First-principles data

zincblende boron arsenide, +1% equibiaxial strain in (110) by DD-r2SCANH -> calculated energy band gap 1.79 eV [experiment: unstrained BAs (cubic (zinc blende), F-43m): band gap = 1.82 eV (single crystal, 300 K, UV-visible absorption)]
TaNbB₄ (tantalum niobium boride) (space group Pmma, orthorhombic), superlattice, 2/2 stacking by sX-LDA -> average DOS within approximately ±0.4 eV of the Fermi level 0.298 states/eV per atom
In₂S₂SnTe₂ (space group R3m, rhombohedral) by rVV10 -> unit-cell parameter a 4.148 Å, c 39.59 Å, crystallographic density D_x 5.637 g cm⁻³, mean nearest-neighbor separation 2.857 Å
Hf-Rh-Cd compound Hf₄RhCd (space group P4/mmm, tetragonal) by LDA -> formation energy from the elements -0.38 eV per atom
AsMg₂Sb₃Sr₄ (space group Cm, monoclinic) by mBEEF -> calculated lowest direct band-gap energy E_dir 1.600 eV
Mn-Ir compound MnIr₇ (space group Fm3̄m, cubic) by PBEsol (remark: not the ground state) -> net spin moment 0.26 μB/atom
BiCs₂F₅O (space group I4mm, tetragonal) by r2SCAN+D3(BJ)-ATM -> formation energy from the elements -2.37 eV per atom
Sc₂NbGaC (scandium niobium gallium carbide) (space group P4/mmm, tetragonal) by WC (remark: without LO-TO splitting) -> highest optical phonon frequency at Γ 653 cm⁻¹
LiBa₂NbO₆ (lithium barium niobium oxide) (space group Fm3̄m, cubic) by MACE-MPA-0 (machine-learned potential) -> formation energy from the elements -2.45 eV per atom
ZrNbMo2Ge2 (space group P4mm) by LDA -> formation energy from the elements -0.45 eV per atom
Cl₂Se₂Zr (space group P1̄, triclinic) by r2SCAN+D3(BJ) (remark: doubtful) -> CBM effective mass 2.26 m_0
Ge₂O₇SnZr (space group C2, monoclinic) by LAK -> CBM effective mass 1.79 m_0
Al₂Cu₂Nb₂NiRh (space group P4̄m2, tetragonal) by LDA -> average DOS within approximately ±0.2 eV of the Fermi level 0.418 states/eV per atom
LiAgCdSiSe3Te (space group P1) by HSE06 -> min. optical phonon freq. at Γ (imag. as negative) 39.35 cm⁻¹
V3Ru (space group Immm) by PBEsol (remark: without LO-TO splitting) -> highest optical phonon frequency at Γ 312 cm⁻¹
Pt-Ti-Ga compound PtTiGa (space group P6₃/mmc, hexagonal) by r²SCAN -> average DOS within approximately ±0.2 eV of the Fermi level 0.954 states/eV per atom
Cu₂O₃Si (space group Cmc2₁, orthorhombic), +0.8% equibiaxial strain in (100) by rVV10 -> longest Cu bond length in the first coordination shell 1.906 Å, relative change in the (100) interplanar spacing -1.130 %
As₄CdMgSi₂ (space group I4̄, tetragonal) by HSE06 -> calculated lowest direct band-gap energy E_dir 1.902 eV
MnAu5 (space group Cmmm) by PBEsol -> volume per atom 16.6 Å^3/atom
Ta-W-Mo compound Ta₃W₄Mo (space group Pmm2, orthorhombic) by HSE06 -> calculated energy band gap 0.00 eV
Ge₂S₃ (space group R3̄, rhombohedral) by rVV10 -> volume per atom 21.8 Å^3/atom
SnSi4C5 (space group R3m) by AM05 (remark: doubtful: it includes the strain energy of another functional's geometry) -> formation energy from the elements 0.06 eV per atom
Y-Ni-Zn compound YNiZn₄ (space group P6̄m2, hexagonal) by HSE06 (remark: doubtful: it includes the strain energy of another functional's geometry) -> formation energy from the elements -0.36 eV per atom
Pb₃CdTe₄ (lead cadmium telluride) (space group Pmmm, orthorhombic) by HSE06 (remark: doubtful: the gap is so narrow that the bands may be crossed or inverted) -> calculated lowest direct band-gap energy E_dir 1.064 eV
Rb₂GaScO₄ (rubidium gallium scandium oxide) (space group P2/m, monoclinic) by vdW-DF3-opt1 (remark: doubtful) -> directionally averaged hole effective mass (harmonic mean) 1.201 m_0
Pd-Zn compound Pd₃Zn (space group Pm3̄m, cubic) by PET-OMAD-S (machine-learned potential) (remark: without LO-TO splitting) -> highest optical phonon frequency at Γ 227 cm⁻¹
monoclinic tungsten(VI) oxide (space group P2₁/c, monoclinic), +3% strain along the [010] axis, no transverse cell relaxation by HSE06 -> calculated energy band gap 2.96 eV [experiment: unstrained WO3 (monoclinic, P21/c): band gap = 2.8 eV]
MnCoP4 (space group P2/m), on the lattice of MnRuP4 by r²SCAN -> min. optical phonon freq. at Γ (imag. as negative) 184.0 cm⁻¹
Ag₂GaInO₄ (silver gallium indium oxide) (space group P3̄m1, trigonal) by HSE06 -> calculated lowest direct band-gap energy E_dir 2.744 eV
HfCo₂B₂ (hafnium cobalt boride) (space group I4/mmm, tetragonal) by HSE06 -> formation energy from the elements -0.49 eV per atom
InB4N4P (space group R3m) by r²SCAN -> volume per atom 8.7 Å^3/atom
In₂MnZnF₆ (indium manganese zinc fluoride) (space group Fm3̄m, cubic), -1% equibiaxial strain in (110) by OFR2 -> maximum atom-resolved spin moment 4.562 μB